Simulation summary

According to GGA-PBEsol, AgP₂ [#14] (under biaxial strain of -2% in the (001) plane) has a lattice parameter a of 6.017 Å, a b of 4.920 Å, a unit cell dimension c of 7.868 Å, a D_calc of 5.233 g cm⁻³, an average distance from each atom to its closest neighbor of 2.272 Å and a d_min(Ag–first shell) of 2.443 Å. In the lab, AgP2 (P21/c) shows a = 6.217, b = 5.059, c = 7.806 Å (on the paper's own axes). In the lab, unstrained AgP2 (P21/c) shows a density of 5.01 g/cm³.
At the PBE+U level, LaMnSbO₆ [#163] shows a volume of 13.6 Å3/atom.
At the PET-MAD-S 1.6 (machine-learned potential) level, RuAs₄ [#14] shows a volume of 18.9 Å3/atom.
At the MACE-MPA-0 (machine-learned potential) level, Na₄RuO₄ [#87] shows a compression modulus of 42 GPa.
According to CHGNet 0.3.0 (machine-learned potential), NbGe [F-43m] has a volume of 25.5 Å3/atom.
At the GGA-PBE level, SnBi₂Te₄ [#119] (4 GPa) shows a volume change of -8.673 %.
According to PBE+U, In₂Cr₂Ga₂O₉ [#55] has a volume of 12.7 Å3/atom.
At the EAM (force field) level, PdAu [#166] (under biaxial strain of +2.4% in the (0001) plane) (remark: without LO-TO splitting) shows a top zone-centre optical mode of 172 cm-1.
At the rigid-ion Morse (force field) level, Mg₂SnSiO₆ [#146] shows a single-crystal elastic constant C44 of 51.63 GPa, a Poisson's ratio from the Hill-averaged bulk and shear moduli of 0.302, a polycrystalline P-wave velocity of 7.478 km s⁻¹, a transverse sound velocity vt of the polycrystalline aggregate of 3.981 km s⁻¹ and a θD from elastic constants of 608.3 K.
At the r²SCAN level, Ti6AlSb [P-6m2] (at 7.5 GPa) shows a lattice parameter a of 5.706 Å, a unit cell dimension c of 4.615 Å, a D_calc of 5.562 g cm⁻³, an average distance from each atom to its closest neighbor of 2.832 Å and a ⟨dNN⟩ (Al site, 12-fold coordination) of 2.840 Å.
According to MACE-MPA-0 (machine-learned potential), FeAl2B6 [C2/m] has a formation energy per atom of -0.05 eV/atom.
At the r²SCANh level, ordered Hg₀.₅Zn₀.₅Se [#156] shows a calculated E_gap of 0.83 eV.
According to r²SCAN+rVV10, HfTe₂ [#164] (-4.5% strain along [1-100], no Poisson relaxation) (remark: without LO-TO splitting) has a top zone-centre optical mode of 188 cm-1.
According to GGA-PBEsol, Pt2GeSi [Pmc21] (-0.8% uniaxial strain along [100]) has a volume of 15.6 Å3/atom.
According to GFN1-xTB (tight binding), PbSi2N4 [P21/m] has a lowest optical-branch frequency at the BZ center (negative for an imaginary mode) of 54.74 cm-1.
According to PET-OMat-S (machine-learned potential), Au2P3 [C2/m] has a volume of 19.4 Å3/atom. Experiment gives it a volume of 18.77 Å³/atom (diffraction).
At the MACE-MPA-0 (machine-learned potential) level, Hg5S3Se2 [R-3m] (remark: without LO-TO splitting) shows a top zone-centre optical mode of 202 cm-1.
According to WC, RuCoNi2Al4 [R-3m] has a calculated E_gap of 0.00 eV.
According to WC, KLaTi₂O₆ [#38] (lattice parameters set to KLaZr₂O₆ values) has a hole conductivity effective mass (directional harmonic mean) of 1.394 m_e.
At the PET-OMat-S (machine-learned potential) level, Mo8N5 [P-4m2] shows a lowest optical-branch frequency at the BZ center (negative for an imaginary mode) of -156.0 cm-1.
According to GGA-PBE, CaPt₂Al₉ [#191] (under biaxial strain of -2% in the (0001) plane) has an out-of-plane strain normal to (0001) of 2.067 %.
At the HSEsol level, a 2D form of ordered NbS₁.₅Se₀.₅ (remark: doubtful: this k-mesh is coarse for a metal) shows a workfunction of 6.23 eV.
According to r²SCAN+D3(BJ)+SOC, AlSb [#63] (+3% strain along [010], no Poisson relaxation) (remark: doubtful) has a strain energy per atom of 2.908 meV per atom.
According to PBE0, 2H-SnS₂ [#164] (under biaxial strain of +0.8% in the (0001) plane) has a calculated direct band gap of 2.965 eV. Experimentally, unstrained SnS2 (P-3m1) has a smallest direct gap of 2.88 eV (optical measurement).
According to GGA-PBE, K₂Pb₂CS [#156] has a D_calc of 5.077 g cm⁻³, an average distance from each atom to its closest neighbor of 2.769 Å, a lattice parameter a of 3.983 Å, a unit cell dimension c of 12.77 Å and a ⟨dNN⟩ (Pb site, 3-fold coordination) of 2.622 Å.
At the SCAN level, AlIn₃N₂As₂ [#6] (uniaxial [100] strain of -0.75%) shows an electronic DOS in a window of about ±0.2 eV centered on the Fermi energy of 0.104 states/eV per atom.
According to HSE06@PBE, Suzuki phase Li₆MgF₈ has a calculated direct band gap of 10.74 eV.
According to vdW-DF2, Pd [#225] has a compression modulus of 114 GPa. In the lab, it shows a bulk modulus of 180.8 GPa (300 K).
According to PET-OMat-S (machine-learned potential), ordered LiCl₀.₈Br₀.₂ [#166] has a lowest optical-branch frequency at the BZ center (negative for an imaginary mode) of 50.71 cm-1.
At the rigid-ion Morse (force field) level, Sr3Ni2O5 [Immm] (+1.2% biaxial strain in the (100) plane) (remark: doubtful: it relaxed to a cell whose proportions differ from the given one's by over 8%) shows a volume of 14.9 Å3/atom.
According to GGA-PBEsol, YLuSi₂O₇ [#5] (+2.25% strain along [010], no Poisson relaxation) has a strain energy per atom of 3.643 meV per atom and a uniaxial stress (+ tensile, − compressive) of 4.505 GPa.
According to GGA-PBE, SrMg₂Sb₂ [#164] has a polycrystalline shear modulus in the Voigt-Reuss-Hill approximation of 25.48 GPa, a Hill-averaged Young's modulus of 62.45 GPa, a single-crystal elastic constant C11 of 74.77 GPa, a single-crystal elastic constant C12 of 23.65 GPa and a single-crystal elastic constant C13 of 20.17 GPa.